Simulation summary

crystal; space group; system; theory; result; observed
magnesium metasilicate; Cm; under biaxial strain of +1.5% in the (100) plane; PBEsol; volume per atom 10 Å³ per atom; unstrained MgSiO3 (Pbca): volume 10.42 Å³/atom (diffraction)
In5Ga2PAs6; R3m; under biaxial strain of -1.5% in the (0001) plane; PBEsol; out-of-plane strain ε⊥ for the (0001) orientation 0.904 %; -
YScIn4N6; Cm; -; PET-OMAD-S (machine-learned potential); volume per atom 16 Å³ per atom; -
MnZnS2; P-3m1; on the lattice of MnZnSe2; PBEsol; "mean nearest-neighbor separation 2.645 angstrom; average S-site bond length (6 nearest neighbors) 2.653 angstrom"; -